| formula | space group | case | theory | remark | result | experiment |
|---|---|---|---|---|---|---|
| InN (indium nitride) | - | - | DFT (r2SCAN) | - | bulk modulus B 140 GPa | bulk modulus = 125.5 GPa (powder, x-ray diffraction in a diamond-anvil cell) |
| LuSc2WRu4 | I4/mmm | (312) surface | DFT (r2SCAN) | - | surface energy per unit area 2.33 J/m² | - |
| B1 O6 Y3 | No. 36 | - | DFT (r2SCAN) | - | density 4.93 g/cm^3; cohesive energy per atom 7.08 eV atom⁻¹ | - |
| Be1 Mo1 Tc2 | No. 225 | hydrogen interstitial | DFT (r2SCAN) | - | binding energy Eb of one inserted H atom -0.22 eV; partial atomic volume of a single added H atom 2.4 Å3; change in total magnetization of the cell upon insertion of one H atom 0.00 μ_B | - |
| Cd2 Cu1 In1 S4 | No. 121 | - | r²SCANh | - | average volume per atom 23.2 A^3/atom | - |
| K2Nb4Mo2O17 | P-3m1 | (0001) surface | DFT (r2SCAN) | - | surface energy per unit area 0.24 J/m² | - |
| ThS2 (thorium disulfide) | No. 194 | - | HSE06+D3 | - | calculated minimum direct energy gap 1.57 eV; bandgap calculated with spin–orbit coupling (SOC) 1.26 eV; density 6.20 g/cm^3; ΔE vs. competing phases 569 meV per atom | ThS2 (Pnma): density = 7.3 g/cm³ (pycnometry) |
| Hf1 Sb1 | No. 63 | - | DFT (r2SCAN) | the magnetic order is undecided | maximum local magnetic moment 0.43 μ_B; μ0M 0.00 T; magnitude of the spin polarisation P at the Fermi energy 0.00 %; energy gain of the FM state over the most stable alternative spin configuration -1 meV per magnetic atom | - |
| CrB-type YCo | Cmcm | - | DFT (r2SCAN) | - | maximum local magnetic moment 1.48 μ_B; μ0M 0.00 T; magnitude of the spin polarisation P at the Fermi energy 0.00 %; energy gain of the FM state over the most stable alternative spin configuration -65 meV per magnetic atom | YCo (amorphous): saturation moment per atom = 0.3 μB (film, 4.2 K) |
| Al3 C3 La1 | No. 186 | (20-21)-oriented surface | DFT (r2SCAN) | may be polar | surface energy per unit area 1.45 J/m² | - |
| FrMgSb | Pnma | - | DFT (r2SCAN) | - | density 4.49 g/cm^3; ΔE vs. competing phases 114 meV per atom | - |
| Al2 Li2 Pt1 | No. 164 | - | DFT (r2SCAN) | - | maximum local magnetic moment 0.12 μ_B; μ0M 0.00 T; magnitude of the spin polarisation P at the Fermi energy 0.00 % | - |
| Cu1 Ir16 O48 Sr7 | No. 157 | (10-11)-oriented surface | DFT (r2SCAN) | may be polar | surface energy per unit area 0.85 J/m² | - |
| In4Se3 (tetraindium triselenide) | No. 58 | - | r²SCAN+rVV10, with faces that a learned potential relaxed and DFT didn't | - | formation energy of a 5 nm nanoparticle from MLIP-relaxed slabs (no DFT relaxation) -0.440 eV atom⁻¹ | - |
| AgNiVO4 | R-3 | - | r²SCAN+rVV10 | - | density 5.08 g/cm^3; ΔE vs. competing phases 48 meV per atom; cohesive energy per atom 5.17 eV atom⁻¹ | - |
| Ag2 Hg2 S2 Se3 Si1 | No. 5 | - | G0W0 with spin-orbit coupling | - | calculated energy band gap 1.29 eV | - |
| Al3 Sc2 W1 | No. 63 | - | DFT (r2SCAN) | - | density 5.44 g/cm^3; ΔE vs. competing phases 26 meV per atom; cohesive energy per atom 4.87 eV atom⁻¹; Fermi-level density of states 0.48 per eV per atom | - |
| Al1 K1 Si9 Te2 Zr6 | No. 115 | - | r²SCAN+rVV10 | - | Wulff-shape surface energy Σγ_hkl A_hkl/ΣA_hkl 0.90 J/m²; dominant facet family's share of the equilibrium crystal shape (ECS) area 61 %; Wulff shape flatness 3.32; elongation of the Wulff shape 1; sphericity (Wulff construction) 0.73; formation energy ΔEf for a 5 nm crystallite -0.614 eV atom⁻¹ | - |
| Ti2TcNiCuGa | P3m1 | - | DFT (r2SCAN) | - | modulus of rigidity (G) 68 GPa; modulus of elasticity 182 GPa | - |
| Mg1 Rh2 S4 | No. 227 | - | hybrid DFT (HSE06) | - | calculated energy band gap 2.15 eV | - |
| Ni2 Sc3 Zr3 | No. 26 | - | DFT (r2SCAN) | - | modulus of rigidity (G) 25 GPa; modulus of elasticity 69 GPa | - |
| α-PbO2-type titanium dioxide | - | (0 1 0)-oriented surface, on: cation | r²SCAN+U | - | adsorption energy of H2O at a cation site -1.15 eV; adsorption energy of NH3 at a cation site -1.21 eV; H2O adsorption energy minus NH3 adsorption energy on a metal/metalloid cation 0.06 eV | - |
| W3Ga | Pmma | - | DFT (r2SCAN) | - | total magnetic moment per atom 0.00 μ_B/atom | - |
| Pt3 W1 | No. 166 | - | DFT (r2SCAN) | - | density 20.72 g/cm^3; ΔE vs. competing phases 164 meV per atom; cohesive energy per atom 6.37 eV atom⁻¹; Fermi-level density of states 0.92 per eV per atom | - |
| Ga1 Rb2 Sb2 | No. 62 | - | r²SCAN+rVV10 | - | average volume per atom 38.1 A^3/atom | volume = 38.61 Å³/atom (diffraction) |
| Bi1 F8 Ga1 | No. 2 | - | HSE06+D3 | - | calculated minimum direct energy gap 5.08 eV; bandgap calculated with spin–orbit coupling (SOC) 5.11 eV; density 5.01 g/cm^3; ΔE vs. competing phases 5 meV per atom | - |
| Hf1 Si1 W1 | No. 62 | - | DFT (r2SCAN) | - | bulk modulus B 210 GPa | - |
| CaCoP | Pnma | - | DFT (r2SCAN) | - | density 3.94 g/cm^3; ΔE vs. competing phases 143 meV per atom; cohesive energy per atom 4.17 eV atom⁻¹; Fermi-level density of states 0.22 per eV per atom | - |
| α-titanium | - | (11-20)-oriented surface | DFT (r2SCAN) | - | work function Φ 3.22 eV | Ti (P63/mmc): work function = 4.33 eV (approximate) |
| Al1 C1 Ta2 Zr3 | No. 227 | - | DFT (PBEsol) | - | total magnetic moment per atom 0.00 μ_B/atom | - |
| AuRhS2 | R3m | - | hybrid DFT (HSE06) | - | calculated minimum direct energy gap 1.49 eV; bandgap calculated with spin–orbit coupling (SOC) 1.14 eV | - |
| F3 K3 Nb1 O3 Tl1 | No. 161 | - | DD-r²SCANH with spin-orbit coupling | - | calculated energy band gap 6.40 eV | - |